1. SrB6 (Pm-3m): DFT (r2SCAN) computed electronic band gap 0.00 eV [observed: band gap 1.15 eV (cubic hexaboride, single crystal, ARPES)]
2. rubidium cobalt trifluoride (#221): vdW-DF-cx spin moment at the Co site 2.48 μ_B [observed: RbCoF3 (phase not stated): ordered moment 3 μB (for Co, 4.2 K)]
3. Be2SiO4 (R-3): DFT (PBE) V/N 9.0 Å³/atom [observed: volume 8.82 Å³/atom (diffraction)]
4. fluorite CdF2 (Fm-3m): vdW-DF3-opt2 V/N 13.2 Å³/atom [observed: volume 13.03 Å³/atom (diffraction)]
5. Cu4KAsS4 (#4): HSE06+D3 V/N 18.5 Å³/atom [observed: volume 19.65 Å³/atom (293 K, diffraction)]
6. Re4Si7 (#8): HSE06+D3 computed electronic band gap 0.32 eV [observed: ReSi1.75 (alloy, triclinic, P1): band gap 0.12 eV (298 K, indirect, optical measurements)]
7. jadarite LiNaHSiB3O8: vdW-DF3-opt2 computed electronic band gap 5.25 eV
8. wurtzite magnesium telluride: DFT (r2SCAN) formation energy from the elements -1.06 eV/atom [observed: formation enthalpy -209.3 kJ/mol (wurtzite, 298 K)]
9. orthorhombic IrV: OFR2 V/N 13.4 Å³/atom [observed: volume 13.67 Å³/atom (diffraction)]
10. gadolinium monosilicide (#62): PBE0 formation energy from the elements -0.83 eV/atom
11. chromium diantimonide (#58): DFT (PBEsol) spin moment at the Cr site 2.42 μ_B [observed: ordered moment 1.94 μB (marcasite, for Cr, neutron diffraction)]
12. sodium trifluoromanganate (#62): vdW-DF3-opt2 computed direct gap Eg^dir 2.32 eV
13. Sn2P2Se6 (P21/c): hybrid DFT (HSE06) computed direct gap Eg^dir 2.12 eV [observed: band gap 1.73 eV (single crystal)]
14. filled skutterudite Fe4PrP12: HSE06+D3 (remark: 4f moments left out) net magnetic moment μ 0.03 μ_B/atom
15. o-terbium manganite: revPBE+D3 (remark: the highest of several in any direction) longitudinal optical phonon frequency at the Γ point 666 1/cm
16. skutterudite iridium triarsenide: r2SCANh computed direct gap Eg^dir 0.86 eV
17. hexagonal dipalladium silicide: DFT (r2SCAN) formation energy from the elements -0.67 eV/atom [observed: formation enthalpy -240 kJ/mol (298 K)]
18. PrAs (Fm-3m): DFT (PBE) V/N 28.2 Å³/atom [observed: volume 26.96 Å³/atom (diffraction)]
19. α-AlCe3: r2SCANh lattice parameter a 7.111 Å, unit-cell parameter c 5.440 Å [observed: a = 7.04, c = 5.451 Å (α, hexagonal)]
20. 2H-tungsten(IV) selenide (#194), at the r2SCAN+rVV10 geometry: r2SCANh computed electronic band gap 1.58 eV [observed: band gap 1.2 eV (n-type)]
21. rock-salt lanthanum monoselenide: HSEsol V/N 27.3 Å³/atom [observed: volume 27.82 Å³/atom (diffraction)]
22. PrCOB (#8): B3LYP formation energy from the elements -3.25 eV/atom
23. skutterudite cobalt triarsenide: BEEF-vdW elastic constant C33 223 GPa, elastic constant C44 73.8 GPa, elastic constant C66 73.8 GPa
24. Na2Be4(B2O5)(BO3)2 (P1): optB86b-vdW V/N 9.7 Å³/atom
25. antifluorite dimagnesium stannide (#225): BLYP bulk modulus 36 GPa [observed: bulk modulus 41.3 GPa (single crystal, from measured single-crystal elastic constants)]
26. half-Heusler SnPdHf: BEEF-vdW V/N 21.7 Å³/atom [observed: volume 20.83 Å³/atom (diffraction)]
27. hambergite (Be2BO4H): HSE06+D3 lattice parameter a 4.407 Å, unit-cell edge length b 9.691 Å, unit-cell parameter c 12.031 Å [observed: a = 4.434, b = 9.754, c = 12.231 Å (diffraction, on the paper's own axes)]
28. Ba2YGaTe5 (Cmc21): hybrid DFT (HSE06) lattice parameter a 4.475 Å, unit-cell edge length b 20.453 Å, unit-cell parameter c 14.206 Å [observed: a = 4.441, b = 20.035, c = 14.053 Å (153 K, diffraction, on the paper's own axes)]
29. CsCl-type thallium monobromide, at the r2SCAN+rVV10 geometry: DD-RSH-CAM with spin-orbit coupling computed direct gap Eg^dir 2.66 eV [observed: smallest direct gap 3.02 eV (CsCl structure, 4.2 K, X6+ to X6-)]
30. pyrite-type cobalt diselenide: vdW-DF-cx spin moment at the Co site 0.00 μ_B
31. caesium silver bismuth bromide (#225): DFT-LDA (remark: the highest of several) longitudinal optical phonon frequency at the Γ point 190 1/cm
32. Na2WO4 (Fd-3m): B3LYP (remark: of the electrons alone, at long wavelengths) optical index n 1.62, birefringence 0.000 [observed: refractive index 1.679 (powder, at 589 nm, grain immersion)]